* trigonal GaAl3AsP3 (space group P3m1): PBEsol (remark: without LO-TO splitting) top zone-centre optical mode 439 1/cm
* tetragonal Zr2MoAg (space group P4/mmm): HSE06 (remark: without LO-TO splitting) top zone-centre optical mode 231 1/cm
* rhombohedral In3Ga2P3Sb2 (space group R3m): PBEsol (remark: without LO-TO splitting) top zone-centre optical mode 341 1/cm
* monoclinic Li5InO4 (space group P2/m): SevenNet-l3i5 (machine-learned potential) (remark: without LO-TO splitting) top zone-centre optical mode 599 1/cm
* ScGaAl2N4 (space group Pmm2), +2% biaxial strain in the (001) plane, other dimensions held: PBEsol (remark: without LO-TO splitting) top zone-centre optical mode 671 1/cm
* trigonal HfZr4S3Se7 (space group P3m1), [11-20] axis strained uniaxially by +1%: rVV10 (remark: without LO-TO splitting) top zone-centre optical mode 302 1/cm
* monoclinic CuSbTe (space group C2/c): PBEsol (remark: without LO-TO splitting) top zone-centre optical mode 211 1/cm
* CaMg2Al2 (space group I4/mmm): HSE06 (remark: without LO-TO splitting) top zone-centre optical mode 358 1/cm
* In2SnS (space group I-42d), +2.25% uniaxial strain along [110]: PBEsol (remark: without LO-TO splitting) top zone-centre optical mode 226 1/cm
* orthorhombic CoB (space group Pnma), ε_biax = +1.6% in the (001) plane: PBEsol (remark: without LO-TO splitting) top zone-centre optical mode 682 1/cm
* rhombohedral GaAuBi2 (space group R3m), P = 3 GPa: PBEsol (remark: without LO-TO splitting) top zone-centre optical mode 190 1/cm
* wurtzite ZnS (space group P63mc), +1.5% shear strain between [0001] and [1-100]: r²SCAN (remark: without LO-TO splitting) top zone-centre optical mode 339 1/cm; vs measured: unstrained ZnS (F-43m): highest zone-centre phonon 277 cm⁻¹ (Raman scattering at room temperature)